{"compound": "MgCdS₂", "space_group": "Pmc2₁", "system": "(010)-oriented surface, film thickness 14.1 Å", "method": "r2SCAN+rVV10", "VBM depth below vacuum [eV]": 6.67}
{"compound": "RbKS", "space_group": "Pnma", "system": "(001)-oriented surface, film thickness 9.4 Å", "method": "N12-SX", "VBM depth below vacuum [eV]": 3.19}
{"compound": "Nb₆MoRu", "space_group": "I4/mmm", "system": "(100)-oriented surface, film thickness 9.1 Å", "method": "DFT (r2SCAN)", "⟨d_NN⟩ [Å]": 2.703, "height difference between the highest and lowest nuclei in the film [Å]": 6.841, "min. internuclear distance [Å]": 2.596}
{"compound": "CdSn₄Te₅", "space_group": "I4/m", "method": "DFT (LDA)", "remark": "doubtful", "density of states within about 0.4 eV of the Fermi energy [states/eV per atom]": 0.183}
{"compound": "indium tantalate", "space_group": "Pnc2", "system": "neutral O interstitial (Oᵢ), 24 atoms/cell", "method": "WC", "computed largest spacing between adjacent energy levels near the Fermi level [eV]": 2.968, "computed HOMO-LUMO energy gap ΔE_HL [eV]": 2.968}
{"compound": "Y₂LuScO₆", "space_group": "P2₁/c", "system": "(001)-oriented surface, film thickness 8.6 Å", "method": "hybrid DFT (HSE06)", "E_vac − E_CBM [eV]": 2.13}
{"compound": "TiMo₃S₅Se₃", "space_group": "P3m1", "system": "P replacing Se (PSe) (site 3 of 3), sublattice concentration 1/9", "method": "PET-OMAD-S (machine-learned potential)", "remark": "doubtful: it includes the strain energy of another functional's geometry", "substitution energy E_sub [eV]": 0.95}
{"compound": "NbIr₃", "space_group": "P6₃/mmc", "method": "r2SCAN+SOC", "volume per atom [Å³ per atom]": 14.8, "observed": "NbIr3 (Pm-3m): volume 14.72 Å³/atom (diffraction)"}